Computed values

TiRe2Si2 [I4/mmm]
functional: r²SCAN
atomic volume: 13.8 A^3/atom

NdThNi4 [P6/mmm]
functional: GGA-PBEsol
atomic volume: 17.7 A^3/atom

Ga15MoN16 [Cm]
functional: r²SCAN
atomic volume: 11.6 A^3/atom

U2SbN2 [I4/mmm]
functional: r²SCAN
atomic volume: 18.8 A^3/atom
experiment: volume 18.70 Å³/atom (diffraction)

W18C18H [P-6m2], no spin
functional: r²SCAN
atomic volume: 10.2 A^3/atom

Bi3AlO6 [P1]
functional: r²SCANh
atomic volume: 15.8 A^3/atom

LiBeN [F-43m]
functional: r²SCAN
atomic volume: 6.8 A^3/atom
experiment: LiBeN (P21/c): volume 8.58 Å³/atom (diffraction)

Tl2WO6 [P4_2/mnm]
functional: r²SCAN
atomic volume: 13.4 A^3/atom

Ga31SbAs8P24 [R3m]
functional: r²SCANh
atomic volume: 20.9 A^3/atom

Sn3Ta7O20 [C2/c]
functional: r²SCAN
atomic volume: 13.1 A^3/atom

GaRhV2O8 [C2/m]
functional: r²SCAN+U
atomic volume: 11.7 A^3/atom

BaTiSe3 (barium titanium selenide) [Cmc2_1]
functional: r²SCAN
atomic volume: 26.4 A^3/atom

Nb3Mo11P7S14 [P321]
functional: r²SCAN+rVV10
atomic volume: 17.4 A^3/atom

Ti2NbB4 [Imm2]
functional: r²SCAN
atomic volume: 9.9 A^3/atom

Y6Zr3NbSn6 [P312]
functional: r²SCAN
atomic volume: 25.4 A^3/atom

Zn2Ta2NF11 [Fmmm], spin-restricted
functional: HSE06
atomic volume: 15.8 A^3/atom

Mn2O2(SeO3) [P-1]
functional: r²SCAN+U+rVV10
atomic volume: 12.6 A^3/atom

LaGdO3 [P3m1]
functional: r²SCAN
atomic volume: 15.3 A^3/atom

CrGeTeO8 [C222_1]
functional: r²SCAN+rVV10
atomic volume: 15.5 A^3/atom

Sr2HfO4 [P42/ncm]
functional: r²SCAN
atomic volume: 15.2 A^3/atom

Zr3In [Pmma]
functional: r²SCAN
atomic volume: 22.4 A^3/atom
experiment: Zr3In (Pm-3m): volume 22.18 Å³/atom (diffraction)

CsCu2PS4 [Pmn21]
functional: r²SCAN
atomic volume: 25.0 A^3/atom

Nb2Pt3S8 [Pbam]
functional: r²SCAN+rVV10
atomic volume: 19.9 A^3/atom

Rb4NaVWO4F8 [Cm]
functional: r²SCAN+rVV10
atomic volume: 15.3 A^3/atom

Ni2Pt7 [I4/mmm]
functional: r²SCAN
atomic volume: 14.4 A^3/atom

AsTe3 [R-3]
functional: r²SCAN+rVV10
atomic volume: 28.8 A^3/atom

VO(AsO4) (vanadyl arsenate) [P4/nmm]
functional: r²SCAN+rVV10
atomic volume: 12.2 A^3/atom
experiment: VO(AsO4) (P21/c): volume 11.92 Å³/atom (298 K, diffraction)

CsRb3Sn4I12 [Im-3]
functional: r²SCAN+rVV10
atomic volume: 45.2 A^3/atom

MgAl3B3O10 [P-1]
functional: r²SCAN
atomic volume: 7.9 A^3/atom

Cd2RuCl6 [R-3]
functional: r²SCAN+rVV10
atomic volume: 22.9 A^3/atom

Yb4Mg2Sb2S3 [P-3m1]
functional: r²SCAN+rVV10
atomic volume: 24.0 A^3/atom

YZnAsO [P6_3mc]
functional: r²SCAN+rVV10
atomic volume: 17.5 A^3/atom